{"formula": "Au2CuSn3", "sg": "C2/m", "xc": "PET-MAD-S 1.6 (machine-learned potential)", "cell volume per atom [Å3/atom]": 21.5}
{"formula": "CdZn9", "sg": "Amm2", "xc": "PBEsol", "cell volume per atom [Å3/atom]": 14.7}
{"formula": "SnSi3C4", "sg": "P-43m", "case": "-3.6% uniaxial strain along [111]", "xc": "PBE+D3", "cell volume per atom [Å3/atom]": 11.4}
{"formula": "hexagonal ZnTe", "sg": "P63mc", "xc": "PBEsol+D3(BJ)", "cell volume per atom [Å3/atom]": 27.8, "experimental value": "volume 27.59 Å³/atom (diffraction)"}